Ti3Ge (space group I4/mmm) | PBEsol | bulk elastic modulus: 135 GPa
Pb₂SnSiAs₄ (space group I4̄), on the lattice of Cd2SnSiAs4 | PBEsol | lowest Γ-point phonon frequency excluding acoustic modes (imaginary reported as negative): -61.25 cm^-1
LiBeAs (space group P63mc) | PBEsol | mean atomic volume: 13 Å^3/atom; vs expt.: LiBeAs (P4/nmm): volume = 14.57 Å³/atom (diffraction)
2H-YCuO2 (space group P63/mmc) | HSE06 | calculated bandgap energy: 4.0 eV; vs expt.: YCuO2 (phase not stated): optical gap = 3.5 eV